Calculated properties

HSE06 predicts that K2TeCl4Br2 in I4/mmm has a calculated minimum direct energy gap of 3.271 eV and a directionally averaged hole effective mass (harmonic mean) of 1.315 m_0.
GGA-PBEsol predicts that stibivanite-2M (Sb2VO5) (antiferromagnetic order between adjacent (001) planes) has a calculated minimum direct energy gap of 0.790 eV.
r2SCAN0 predicts that Sr3Mg2Li2As4 in P-3m1, no. 164 has a calculated minimum direct energy gap of 2.997 eV.
MN12-SX gives Pt5SSe8Te in P3m1, no. 156 (-1% (0001) biaxial strain) (remark: doubtful) a calculated minimum direct energy gap of 1.053 eV.
DD-r2SCANH predicts that LaNbO4 in I41/amd, no. 141 has a calculated minimum direct energy gap of 6.914 eV. In the lab, LaNbO4 (monoclinic fergusonite, C2/c) shows a band gap of 4.35 eV (powder, UV-vis diffuse reflectance).
HSE06 gives Ba3Ga2O6 in I4/mmm, no. 139 (pressurized to 10 GPa) a calculated minimum direct energy gap of 3.220 eV.
TPSSh gives Rb2CdGeSe4 in I-4, no. 82 a calculated minimum direct energy gap of 2.398 eV and a median energy of optical excitations of 6.004 eV.
HSE06 predicts that wurtzite InP in P63mc (-2.4% biaxial strain in the (10-10) plane) has a calculated minimum direct energy gap of 1.585 eV, a strain energy of 12.79 meV/atom and an average in-plane normal stress (+ tensile, − compressive) of -3.347 GPa. As measured, InP (P63mc) has a band gap of 1.42 eV (nanostructure, 300 K, photoluminescence).